perovskite VPrO3
functional: hybrid DFT (HSE06)
remark: 4f levels left out
computed energy gap: 2.7 eV

Hf7TiO16 (P1)
functional: DD-r2SCANH with spin-orbit coupling
computed energy gap: 5.3 eV

orthorhombic PbHf3N (No. 63)
functional: DFT (r2SCAN)
computed energy gap: 0.0 eV

scheelite-type TcKO4
functional: DFT (r2SCAN)
computed energy gap: 3.7 eV

monoclinic Cu12AuO16P3 (No. 8)
functional: hybrid DFT (HSE06)
computed energy gap: 0.4 eV

defect chalcopyrite Al2CdSe4
functional: hybrid DFT (HSE06)
computed energy gap: 3.1 eV
measured: band gap = 2.95 eV (single crystal, 295 K, transmittance and reflectance)

tetragonal Al16Pb7SrTe32 (No. 97)
functional: HSEsol
computed energy gap: 1.6 eV

monoclinic Tl4SiS4 (No. 9)
functional: G0W0 with spin-orbit coupling
computed energy gap: 2.7 eV
measured: Tl4SiS4 (phase not stated): band gap = 2.2 eV

tetragonal Al2InAg3Se6 (No. 82)
functional: HSE06+D3
computed energy gap: 1.9 eV

tetragonal Ga2SiSe (No. 122)
functional: r2SCAN+rVV10
computed energy gap: 1.4 eV

Sr-åkermanite (MgSr2Si2O7)
functional: G0W0 with spin-orbit coupling
computed energy gap: 7.7 eV
measured: optical gap = 7.29 eV (powder, 10 K, host exciton peak in synchrotron VUV excitation spectrum)

monoclinic RbC4O3N2H4Br (No. 14)
functional: hybrid DFT (HSE06)
computed energy gap: 4.4 eV

monoclinic HfPbTl2Se4 (No. 15)
functional: HSE06 with spin-orbit coupling
computed energy gap: 0.7 eV

hexagonal PtCa2O4 (No. 189)
functional: hybrid DFT (HSE06)
computed energy gap: 2.9 eV

tetragonal LaBa4O5 (No. 79)
functional: r2SCAN+rVV10
computed energy gap: 0.0 eV

orthorhombic MoZrN2 (No. 62)
functional: r2SCANh
computed energy gap: 0.0 eV

monoclinic Al4Ga2O9 (No. 12)
functional: hybrid DFT (HSE06)
computed energy gap: 5.5 eV

tetragonal SnIn2CdN4 (No. 121)
functional: DFT (r2SCAN)
computed energy gap: 0.0 eV

triclinic La11Au12SiBi16 (No. 1)
functional: HSEsol
computed energy gap: 0.0 eV

kotoite (Mg3B2O6)
functional: hybrid DFT (HSE06)
computed energy gap: 7.3 eV

monoclinic C6H4N2S4 (No. 14)
functional: hybrid DFT (HSE06)
computed energy gap: 2.9 eV

PtAuAsS2 (Cmc21)
functional: hybrid DFT (HSE06)
computed energy gap: 0.5 eV

monoclinic InCdAgSe3 (No. 8)
functional: DD-RSH-CAM with spin-orbit coupling
computed energy gap: 1.1 eV

tetragonal Hf2GeAs3 (No. 115)
functional: DFT (r2SCAN)
computed energy gap: 0.0 eV